Lattice constant c: theory against experiment

Ti8C5 (R-3m)
- calculated, DFT-r2SCAN: 14.86 Å
- calculated, DFT-PBEsol: 14.73 Å
- calculated, DFT-PBE: 14.88 Å
- measured: 14.9 Å (trigonal ordered)

Li2Sb (P-62c)
- calculated, DFT-r2SCAN: 6.624 Å
- measured: 6.527 Å (diffraction)

NaInSe2 (R-3m)
- calculated, DFT-r2SCAN: 20.86 Å
- calculated, DFT-HSE06: 20.99 Å
- calculated, DFT (LDA): 20.5 Å
- measured: 20.89 Å (diffraction)

ilmenite-type ZnTiO3
- calculated, DFT-HSE06: 13.91 Å
- calculated, DFT-PBEsol: 13.84 Å
- calculated, DFT-PBE: 14.07 Å
- measured: 13.924 Å (single crystal, single-crystal X-ray diffraction)
- measured: 13.933 Å (ilmenite)
- measured: 13.927 Å (ilmenite)
- measured: 13.92 Å (ecandrewsite (ilmenite type), powder)

BaPrMn2O6 (P4/mmm)
- calculated, PBE+U: 7.885 Å
- measured: 7.732 Å (single crystal, 295 K, single-crystal neutron diffraction)
- measured: 7.754 Å (295 K, powder X-ray diffraction)
- measured: 7.755 Å (295 K, powder neutron diffraction)

Nd2NiO4 (I4/mmm)
- calculated, DFT-PBEsol: 11.86 Å
- calculated, DFT-PBE: 12.09 Å
- measured: 12.31 Å (K2MgF4 type)
- measured: 12.214 Å (diffraction)

NdRh2Si2 (I4/mmm)
- calculated, DFT-PBEsol: 10.09 Å
- measured: 10.003 Å (diffraction)
- measured: 10.11 Å (diffraction)

6R-TaS2
- calculated, PBE+D3(BJ): 34.84 Å
- calculated, rev-vdW-DF2: 35.54 Å
- calculated, rVV10: 35.98 Å
- measured: 35.85 Å (6R)

KGdO2 (R-3m)
- calculated, DFT-PBEsol: 18.5 Å
- measured: 18.62 Å (α-NaFeO2 type, X-ray powder diffraction)

Bi3TeSe2 (P-3m1)
- calculated, PBE+D3(BJ): 22.87 Å
- measured: 23.25 Å (bulk, JCPDS diffraction card)

ThGeO4 (I41/amd)
- calculated, DFT-r2SCAN: 6.555 Å
- measured: 6.52 Å (zircon)

10H-SiC (P3m1)
- calculated, DFT-PBE: 25.31 Å
- calculated, DFT-PBEsol: 25.18 Å
- calculated, DFT-r2SCAN: 25.18 Å
- measured: 25.18 Å (10H)